At the DFT (r2SCAN) level, Al₂Au₂Sr in #139 shows an optical dielectric constant (real part, 633 nm) of -10 and an imaginary part of the dielectric function at 633 nm of 18. At the DFT (r2SCAN) level, Sn₃Pd₄CaBa₂ in #115 shows an optical dielectric constant (real part, 633 nm) of -4.7 and an imaginary part of the dielectric function at 633 nm of 9.2. At the DFT (r2SCAN) level, In₃Zn₈La₃ in #71 shows an average La Bader charge of 1.42 e, an average Zn Bader charge of -0.41 e and an average In Bader charge of -0.33 e. According to hybrid DFT (HSE06), gamma-glycine (aminoethanoic acid) has a calculated band-gap energy of 6.88 eV. In experiments on it, the optical gap is 4.86 eV (UV-vis transmission).